La3BiSc2Al2O12 (P-4) by PBEsol -> average volume per atom 11.8 Å³/atom
CdZnSSe (R3m) by Stillinger-Weber (force field) -> average volume per atom 23.8 Å³/atom
monoclinic MoP$_{2}$ (C2/m) by PBEsol -> average volume per atom 14.3 Å³/atom
alpha-Ga$_{2}$O$_{3}$ by r2SCAN -> average volume per atom 9.6 Å³/atom; vs experiment: Ga2O3 (C2/m): volume 10.44 Å³/atom (273 K, diffraction)
monoclinic BiSb$_{3}$Se$_{4}$Te$_{2}$ (Pm) by PBE+D3(BJ) -> average volume per atom 28.5 Å³/atom
orthorhombic ScS (Immm) by PBE -> average volume per atom 17.6 Å³/atom; vs experiment: ScS (Fm-3m): volume 17.23 Å³/atom (diffraction)
tetragonal Co$_{2}$AlFe (P4/mmm) by EAM (force field) -> average volume per atom 12.1 Å³/atom
orthorhombic Mn$_{2}$FeSn (Ama2) by MACE-MPA-0 (machine-learned potential) -> average volume per atom 14.2 Å³/atom